Computed values

OFR2 predicts that a neutral missing tin atom (site 2 of 4) in ordered Sn₀.₂₅Ge₀.₆₈₇₅Si₀.₀₆₂₅ (P3m1) (48-atom cell) has a density of states within about 0.4 eV of the Fermi level of 0.156 states/eV per atom.

DFT (r2SCAN) predicts that Nb₃B₄ (Immm) has a volume of 10.5 Å³/atom. As measured, it has a volume of 10.97 Å³/atom (diffraction).

r2SCAN+D3(BJ)-ATM gives a magnesium substitutional on molybdenum in WC-type MoN (1 in 27) a density of states within about 0.4 eV of the Fermi level of 0.513 states/eV per atom.

HSE12s gives Mn substituting for Co in Ir2Co (C2/m) (25% Mn) a density of states within about 0.4 eV of the Fermi level of 0.504 states/eV per atom, a spin polarisation near the Fermi level of 13.60 %, a net spin moment of the cell of 10.98 μB and a largest spin moment on one atom of 4.136 μB.

DFT-PBEsol predicts that a sheet of CoPt3Se8 (R-3m) (2 layers) (remark: doubtful) has a work function of 5.48 eV.

hybrid DFT (HSE06) predicts that the (001) surface of Pb4CdS5 (I4/m) (5.9 Å film) has an ionization potential of 5.05 eV.

hybrid DFT (HSE06) predicts that Hg3Mg6SeS5Te3 (P31m) has a volume of 27.2 Å³/atom.

DFT-PBEsol predicts that a neutral Ca vacancy in Sr3CaZn2 (P4/mmm) (24-atom cell, from the pure elements) has a formation energy of 1.01 eV.

HSE03 gives the (100) face of SrBe₂PAs (I4mm) (5.6 Å film) (remark: doubtful: the gap is so narrow that the bands may be crossed or inverted) a theoretical band gap of 0.13 eV.

vdW-DF2 gives Mg3In2Ga3 (C2/m) a theoretical band gap of 0.00 eV.

rev-vdW-DF2 gives a bismuth substitutional on selenium in Ag₃TeSe₃Br (R3m) (1 in 12) a net spin moment of the cell of 1 μB and a largest spin moment on one atom of 0.300 μB.

PET-OMat-S (machine-learned potential) predicts that a neutral gold antisite on the scandium site (site 3 of 3) in Sc₅Co₂Au (Fmmm) (32-atom cell, from the pure elements) has a formation energy of -0.17 eV.